At the PBEsol level, RuCu2Al [Fm-3m] (remark: without LO-TO splitting) shows a top optical phonon of 276 cm⁻¹.
According to SevenNet-0 (machine-learned potential), rhombohedral Sb (biaxially strained by +2% in the (0001) plane) (remark: without LO-TO splitting) has a top optical phonon of 127 cm⁻¹. In experiments on Sb (R-3m), the highest zone-centre phonon is 150 cm⁻¹ (at room temperature, by Raman spectroscopy, on crystalline antimony of 99.999% purity).